Computed values

NbCo3 (I4/mmm) / DFT (PBEsol) / μ<sub>orb</sub> of the most magnetic element: 0.035 Bohr magnetons
C<sub>7</sub>H<sub>7</sub>ClO<sub>4</sub> (P-1, No. 2) / r²SCAN+D3(BJ) (remark: doubtful: two programs disagree under rVV10) / length of lattice vector a: 3.676 Å [experimental value: a = 3.729, b = 8.243, c = 13.056 Å (single crystal, 120 K, single-crystal diffraction, on the paper's own axes)]
Ag3 C6 Li1 Na2 (R32, No. 155) / DFT (PBEsol) / lowest zone-centre optic mode frequency (negative when imaginary): 33.57 1/cm / n(193 nm): 1.499 / extinction coefficient at 193 nm: 0.712
Co2 Hf1 S8 Zr2 (C2/m, No. 12), at the lattice parameters of Mn<sub>2</sub>HfZr<sub>2</sub>S<sub>8</sub> / PBEsol+SOC / magnetic moment: 0.20 Bohr magnetons per atom